Crystal, Space group, System, Functional, Remark, Result, experimental value
NCO⁻ formation from TeCl(NCO) by gas-phase DEA with loss of neutral TeCl, -, -, ωB97M-V//ωB97X-D3(BJ), not checked against measurements, minimum energy thermochemically required for the reaction at 0 K -1.06 eV, -
reaction Ti(CH3CH(CH3)O)4* + H* → Ti(CH3CH(CH3)O)3* + CH3CH(CH3)OH* on Si-terminated C54-TiSi2(111), -, -, rev-vdW-DF2, "the saddle is only one stage's, and another may be higher; DFT didn't follow the whole path", "Ti-O separation at the saddle point for the dissociating bond 1.95 Å; dTS(O-H), forming bond 1.43 Å; transition-state imaginary-mode wavenumber with immobile slab atoms, sign dropped 1105 cm⁻¹; net QTAIM charge on the adsorbate in the transition state -0.46 e; ZPE correction to the forward barrier -0.09 eV", -
F on O's site in amorphous In-Ga-Zn oxide (In:Ga:Zn = 5:1:6), -, "charge -1, as a fluoride ion, with two electrons trapped near it, with F bonded to In at 2.08 Å, Zn at 2.18 Å, In at 2.51 Å", DFT-r2SCAN, a learned potential made the glass; in a larger cell the conduction band may take its electrons, "highest defect-mode frequency in the harmonic, fixed-host approximation 404 cm⁻¹; Bader charge on that F atom -0.81 e", -
monoclinic Ga₂O₃, -, "Pb at the Ga position, q = +1, 6-fold coordinated Ga site, host Ga–O bond lengths 1.94–2.07 Å", DFT-r2SCAN, such values missed their lab check, "initial-state O 1s BE shift vs. pristine bulk (one atom at 2.1 Å from the defect center, lower-valued of 2 distinct environments there) 0.76 eV; O 1s BE(defective) − BE(pristine), initial state only, 2-atom mean for the higher-valued of 2 kinds of site at 2.1 Å from the defect centre 0.92 eV; ΔEB(O 1s) relative to the perfect crystal (initial state, mean of 3 atoms 2.2 Å from the defect centre) 0.74 eV; initial-state O 1s core-level binding energy shift relative to the pristine crystal for an atom 3.3 Å from the defect center 0.57 eV", -
RhAl, "Pm-3m, cubic", "self-supporting film (orientation (110), thickness 4 nm), 19 monolayers, 300 K, transport along [1-10]", PBEsol on rescaled r2SCAN geometries, not checked against measurements, width-normalised ballistic conductance for a chemical potential shift of -0.2 eV 18.0 G₀/nm; width-normalised ballistic conductance for a chemical potential shift of -0.1 eV 18.1 G₀/nm; width-normalised ballistic conductance for a chemical potential shift of +0.1 eV 21.0 G₀/nm; width-normalised ballistic conductance for a chemical potential shift of +0.2 eV 24.7 G₀/nm, -
Si-C bond scission in Si(OSiH₃)₃-CH₃ (low-k SiCOH cluster model) by aqueous F⁻ in the presence of NH₄⁺, -, "adduct-free direct pathway, 1 M etchant as a preformed complex, 3 added explicit waters", ωB97M-V/SMD//B3LYP-D4, this method missed its lab check; the change with temperature is unreliable, Gibbs energy of activation at 80 °C taken as the largest increase from the reactants or any preceding minimum 189.1 kJ/mol; base-10 logarithm of the per-bond Eyring rate in s⁻¹ at 80 °C and a pre-associated etchant concentration of 1 mol L⁻¹ -15.1, -
sigma-5 (310)[001] symmetric tilt grain boundary in fcc Rh with W impurity, -, solute concentration at the boundary of 1 atom/0.91 nm², RPBE, only its sign in r2SCAN was checked against measurements, "change in Griffith work of interfacial separation per solute atom (Rice-Wang, negative if embrittling), solute at the energetically preferred site on either fracture surface -0.14 eV", -
amorphous InGaZnO₄ with a low mass density of 5.24 g cm⁻³, -, "In atom (neighbours O at 2.02, 2.04, 2.12 and 2.13 Å; nearest metal Ga at 3.17 Å; 2.48 Å from the defect) at an O vacancy (charge +2; the missing O was bonded to 1 In, 2 Ga and 1 Zn; nearest metals Ga at 1.9 Å, Ga at 2.0 Å, Zn at 2.1 Å, In at 2.5 Å and Zn at 3.7 Å)", HSE06 ΔSCF on r2SCAN geometries, "not checked against measurements; a learned potential made the glass; includes a lasting rearrangement of the glass; without the cell's charged background, about 0.2 eV higher per unit of positive charge", In 3d XPS binding energy shift vs. the mean over In atoms in the defect-free film 0.63 eV, -
Si(111)-H surface with 3.5 nm⁻² of additional adsorbed H on top of one H per top Si atom, -, 1.15 nm² supercell, r2SCAN+rVV10, "a rebuilt layer, which a real surface needn't reach; this method missed its lab check on level shifts", "shift of the vacuum level from the unmodified surface, relative to the potential deep in the slab 0.13 eV", -
"freestanding Hf₀.₅Zr₀.₅O₂ membrane with (011) faces and 8 cation layers, derived from the monoclinic P21/c polymorph", -, "ordering: alternating Hf/Zr planes, surface substitution: O → NH, 1 per face per cell, cell area: 38 Å²", r2SCAN+rVV10, not checked against measurements; sensitive to the arrangement of H, vacuum-level difference ΔE_vac between the two sides (absolute value) 0.04 eV; shift in bulk-based ionization potential from the bare-slab value (averaged over both surfaces) 0.05 eV, -
surface reaction MoO₂I₂* + Zn* ⟶ MoO₂I* + ZnI* on the Mo(110) slab, -, -, harmonic transition-state theory on rev-vdW-DF2, "this method missed its lab check on barriers; a bond is so stretched that an adsorbate may be little more than its pieces; the barrier may be too low, as DFT didn't follow the whole path", base-10 logarithm of the per-site reverse rate constant in s⁻¹ at 300 °C and unit coverages 1.6, -
interstitial C at the coincidence interface of tetragonal MoSi2(110) with Ru(0001), -, "1 solute per 1.24 nm², 7:19 surface unit cell match, twist angle 4.2°, Ru strain 1.6% and 1.3%", RPBE, "not checked against measurements; an idealized interface, with no sites tried inside the Ru", "minimum segregation energy over all sites, referenced to an interstitial site in bulk MoSi₂ (negative = attractive) -3.30 eV", -
amorphous Al₂O₃ with 7.2×10¹⁴ OH/cm², -, "full inhibitor layer of methanethiol (bound by MeSH + OH* → CH3S* + H2O), lateral cell area 1.11 nm², 4.5 molecules per square nanometre", ωB97M-V//r2SCAN+rVV10, r2SCAN+rVV10 missed its lab check on layers' densities and losses; one patch of a glass that a learned potential made; the full layer is unfavourable at 200 °C and 100 Pa; the slab has a lower form, total reaction energy of the layer divided by its number of molecules 0.25 eV; reaction energy for returning the most weakly bound molecule to the layer 0.25 eV, -
single N-for-O substitution in an amorphous oxide with cation composition In:Ga:Zn = 1:1:2, -, "O site, defect-free cell: d(O–In) = 2.04, 2.17 Å, d(O–Zn) = 2.07, 2.10 Å", DD-PBE0, "a learned potential made the glass; not checked against measurements, and a related check on crystals missed; a single hole may be bound too weakly; one site in one model", (0/1+) thermodynamic transition level below the conduction band edge 1.07 eV; (1-/0) thermodynamic transition level below the conduction band edge 1.43 eV; (0/1+) thermodynamic transition level above the valence band edge 2.43 eV; (1-/0) thermodynamic transition level above the valence band edge 2.07 eV, -
amorphous oxide with a metal composition of In:Ga:Zn = 3:1:1, -, "Ga atom (bonded to 4 O; 2.46 Å from the defect) at interstitial H (charge -1; as a hydroxyl; nearest metals Ga at 2.5 Å, In at 2.7 Å, In at 3.0 Å, In at 3.0 Å and In at 3.3 Å)", DFT-r2SCAN, "such values missed their lab check; a learned potential made the glass; it may ionize in a larger cell; metals trap two of the electrons, and in HSE06 such forms are almost never as stable as charge +1; includes a lasting rearrangement of the glass", ⁷¹Ga quadrupole coupling constant (C_Q) 10.1 MHz; quadrupole asymmetry parameter η 0.66, -
"cleavage of the Si–F bond by water, assisted by H₃PO₄, in the Si(SiH₃)₃–F cluster model of halogen-etched silicon in aqueous solution", -, "with 3 extra water molecules treated explicitly, 1 mol L⁻¹ etchant, direct pathway involving no adduct", LC-ωPBE-D3(BJ)/SMD//B3LYP-D4, this method missed its lab check, "ΔG of the reactant complex vs. separated reactants (25 °C) 16.7 kJ/mol; Gibbs energy of activation Δ‡G with respect to the separate reactants (Si-O forms as Si-F breaks, transfer of 4 H, T = 25 °C) 66.6 kJ/mol; ΔGPC relative to isolated reactants (T = 25 °C) 21.3 kJ/mol", -
GeSi₃, "P-4m2, tetragonal", "Ga at the Ge position, ordered alloy, elemental reference states for all atomic chemical potentials", r2SCAN with HSE06 band edges, not checked against measurements, defect formation enthalpy with the Fermi energy at midgap 0.44 eV; favored charge state for the Fermi level at the gap center -1 e, -
Si–Si oxidation reaction between the ClO⁻ anion and the Si(SiH₃)₂(OH)–SiH₃ molecular cluster model of silicon in water, -, "3 extra explicit H2O, [etchant] = 1 M, multistep oxidation pathway", ωB97M-V/SMD//B3LYP-D4, this method missed its lab check, gas-phase electronic contribution to the activation free energy at 25 °C -94.6 kJ/mol; continuum solvation contribution to the Gibbs energy of activation at 25 °C 63.7 kJ/mol; zero-point energy contribution to the Gibbs free energy of activation at 25 °C 13.4 kJ/mol; ΔH_therm contribution to ΔG‡(25 °C) -4.4 kJ/mol; entropic contribution (−TΔS‡) to the Gibbs free energy of activation at 25 °C 66.6 kJ/mol, -
IrSi, Pnma, "(111) surface, outer planes as cut: Si/Ir/Ir/Si at depths of 0.0/0.8/1.1/1.9 Å, axes: 5.6 × 3.3 × 6.3 Å", RPBE//rev-vdW-DF2, not checked against measurements; the surface reconstructs far from this termination, WF 4.8 eV, IrSi (Pnma): work function 5.08 eV (photoemission in UHV)
adsorbed CH₂ on a bare monoclinic HfO₂ (-111) surface, -, "adsorbed without dissociation, 0.76/nm²", r2SCAN+rVV10 in VASP, not checked against measurements; a bond of the surface opens, ΔE_ads (negative means binding) -3.02 eV, -
wurtzite AlN, P63mc, interstitial Pt, DFT-HSE06, a lower state may be missing; this method missed its lab check on levels, ZPL position for electron capture by a center of charge +1 3.78 eV; reorganization energy for electron capture by the q = +1 defect 1.06 eV; mean phonon energy Eph for capture of an electron by the +1 charge state 67 meV; configuration-coordinate crossing-point barrier for electron capture by the +1 charge state 1.73 eV; vertical emission energy for radiative electron capture by the +1 state 2.71 eV; emission FWHM at 300 K for electron capture in charge state +1 0.68 eV, -
Si₃₀B₈O₇₂ glass (a borosilicate with cation ratio B:Si = 4:15), -, "reaction Si-O + H2O → Si-OH + H-O of one molecule with one Si-O bond, before reaction, molecule adjacent to a single bond of length 1.62 Å selected for low TS energy, target Si bound to 4 O, departing O bound to 2 Si with a bond angle of 149°", r2SCAN+rVV10, the glass is a bond-switching model, Bader charge on the attacked Si atom 3.26 e; Bader charge of the leaving oxygen -1.63 e; Bader charge on the O atom of the molecule -1.26 e; q_Bader(transferred H) 0.63 e, -
Al(C₂H₅)F₂(ads) → Al(C₂H₅)F(ads) + F(ads) on NiAl(110) with mixed Al/Ni termination, -, -, harmonic transition-state theory on optB88-vdW//rev-vdW-DF2, the same calculation in rev-vdW-DF2 missed its lab check on barriers, "log10(k1/s⁻¹), forward step, T = 200 °C 5.9; log10(k1/s⁻¹), forward step, T = 300 °C 7.2; log10(k1/s⁻¹), forward step, T = 400 °C 8.1; base-10 logarithm of the per-site reverse rate constant in s⁻¹ at 300 °C and unit coverages 12.5; log10 of the reactive sticking probability at 300 °C 0.0", -
"SiH₂Cl₂/Ni(111), clean surface", -, "coverage 1.20 per nm², reacted: split into SiHCl (on Ni), H (on Ni) and Cl (on Ni), 1 Si-H and 1 Si-Cl bonds opened", r2SCAN+rVV10 in VASP, this method missed its lab check, E_ads for reactive adsorption from the gas phase (negative if exothermic) -2.83 eV, -
[Ta(NO₂)(OH)₄(H₂O)](aq), -, "octahedral, singlet, ligand bound by 1 O; ligand, in any protonation state: nitrite", B3LYP-D4/C-PCM with 12 explicit outer waters, -, average Ta–O bond distance to the ligand 2.248 Å; mean bond length ⟨Ta–OH⟩ 1.923 Å; Ta–water bond distance (avg.) 2.224 Å; number of solute–outer water hydrogen bonds with the solute as donor 6; nHB accepted from outer-shell waters 4, -
Ag, -, substitutional Al, RPBE, the same calculation in PBEsol missed its lab check, "relaxation volume -3.8 Å3; slope of the defect formation energy versus biaxial strain in the (111) plane (tensile positive) 20 meV/%; dE_f/dε (uniaxial stress ∥ [100], tensile ε > 0) 3 meV/%", -
vacant O site in amorphous In–Ga–Zn oxide (In:Ga:Zn = 1:4:1), -, "sample #2, 174 atoms", HSE06 + transition-state theory with r2SCAN prefactors, a learned potential made the glass; not checked against measurements, "log10 D_eff [cm²/s] (T = 100 °C, EF = CBM, trapping at q = 0) -19.5; log10 D_eff [cm²/s] (T = 200 °C, EF = CBM, trapping at q = 0) -15.5; log10 D_eff [cm²/s] (T = 300 °C, EF = CBM, trapping at q = 0) -12.9; log10 D_eff [cm²/s] (T = 400 °C, EF = CBM, trapping at q = 0) -11.1", -
amorphous oxide with a metal composition of In:Ga:Zn = 2:1:1, -, "Ga atom (bonded to 4 O; 3.02 Å from the defect) at interstitial H (charge +1; as a hydroxyl; nearest metals Zn at 2.6 Å, In at 2.6 Å, In at 2.6 Å, Zn at 3.0 Å and Ga at 3.0 Å)", DFT-r2SCAN, "not checked against measurements; a learned potential made the glass; without the cell's charged background, about 0.2 eV higher per unit of positive charge; with the core hole its sign may differ", "initial-state Ga 1s core-level binding energy shift relative to the Ga average in the defect-free film 0.35 eV; initial-state contribution to the Ga 1s binding energy shift, referenced to the same atom with no defect present 0.10 eV", -
the aqueous cleavage of the Ge-Si bond of GeH2(SiH3)-SiH3 (a cluster model of SiGe) by NH3, -, "3 further explicit waters, etchant at 1 mol/L, direct path with no adduct", LC-ωPBE-D3(BJ)/SMD//B3LYP-D4, this method missed its lab check, "ΔG of the reactant complex vs. separated reactants (25 °C) 26.4 kJ/mol; relative free energy of the post-cleavage intermediate carrying a new group on its center (25 °C, sum of isolated reactants set to zero) 171.4 kJ/mol; Gibbs energy ΔG at 25 °C of transition state 2 (2 hydrogen transfers) referenced to infinitely separated reactants 180.2 kJ/mol; ΔGPC relative to isolated reactants (T = 25 °C) 45.9 kJ/mol", -
amorphous oxide with a metal composition of In:Ga:Zn = 4:2:3, -, "O atom (neighbours Zn at 1.87 Å (which has 4 O), In at 2.04 Å (5 O), In at 2.12 Å (5 O)), sample 6, generated by quenching, no defect introduced", DFT-r2SCAN, not checked against measurements; a learned potential made the glass, initial-state O 1s core-level binding energy shift relative to the O average in the defect-free film -0.35 eV, -
Au₂Al, "Pnma, orthorhombic", "r²SCAN meta-GGA geometry, axes labelled c, a, b from longest to shortest", LAK, -, vF (Fermi-surface average) 11.2 ×10⁵ m/s, -
gas-phase reaction TeH(tBu) → Te + isobutane, -, -, transition-state theory on ωB97M-V//PBE0-D3(BJ), not checked against measurements; the products need a change of spin, log10 of the high-pressure-limit rate constant in s⁻¹ at 200 °C -4.9; log10 of the high-pressure-limit rate constant in s⁻¹ at 300 °C -1.7; log10 of the high-pressure-limit rate constant in s⁻¹ at 400 °C 0.5, -